Computed values

Formula & Symmetry & Case & Functional & Remark & Mean atomic volume [Å³ per atom] & expt. \\
\hline
BaSrLa$_4$Zn$_2$O$_{10}$ & #97 & - & r2SCAN+D3(BJ)-ATM & - & 15.0 & - \\
SiGe$_3$S$_4$ & #8 & - & HSE06+D3(BJ) & - & 22.6 & - \\
BSi2P & I-42d & - & HSE06 & - & 15.1 & - \\
ordered Cu2GeSe0.5S0.5Te2 & Cm & - & PET-OMAD-S (machine-learned potential) & - & 24.0 & - \\
KSrIrH$_6$ & #216 & - & PBEsol & - & 12.6 & - \\
Ta$_2$Nb$_2$Au & #12 & - & HISS & - & 17.8 & - \\
AgLaRu$_2$Ge$_2$ & #99 & - & PBEsol & - & 18.8 & - \\
Sn5C2Ge3 & Cm & - & HSE06 & - & 22.8 & - \\
ScCu$_4$In & #216 & uniaxial strain ε = +0.8% along [001] & PBEsol & - & 14.2 & - \\
La$_3$As$_2$Sb & #164 & - & r2SCAN & - & 31.6 & - \\
AgAlSnTe4 & I-4 & - & r2SCAN & - & 34.0 & - \\
Nb3V3Al2 & I4mm & - & r2SCAN+rVV10 & - & 15.6 & - \\
Mn$_4$Co$_4$BiSb$_3$ & #215 & - & r2SCAN & doubtful & 17.0 & - \\
Y2Sc3N5 & C2/m & - & HSE06 & - & 12.6 & - \\
Pd$_5$In & #189 & - & vdW-DF3-opt1 & - & 15.5 & - \\
ScAgTiS4 & Imma & - & r2SCAN+rVV10 & - & 20.4 & - \\
MgHgSn$_2$As$_4$ & #82 & - & HSE06 & - & 28.0 & - \\
D019 Fe$_3$Sn & #194 & uniaxial strain ε = +1% along [1$\bar{1}$00] & HSE06 & - & 14.9 & unstrained Fe3Sn (P63/mmc): volume = 13.98 Å³/atom (diffraction) \\
Bi$_4$Se$_3$O$_4$ & #38 & - & HSE06 & - & 19.7 & - \\
MgHfPt$_2$ & #225 & - & LAK & - & 17.4 & - \\
moganite (SiO2) & C2/c & +1.5% biaxial strain in the (100) plane & PET-OMat-S (machine-learned potential) & - & 14.1 & unstrained SiO2 (C2/c): volume = 12.67 Å³/atom (298 K, diffraction) \\
La$_3$NiAl$_5$ & #189 & - & LDA & - & 21.5 & - \\
Ta2O5 & Pmmn & at 20 GPa & HSE06 & - & 12.8 & Ta2O5 (Pmmm) at ambient pressure: volume = 12.73 Å³/atom (diffraction) \\
Sr$_3$Lu$_2$Ag$_2$O$_5$Se$_2$ & #139 & - & SevenNet-l3i5 (machine-learned potential) & - & 18.5 & - \\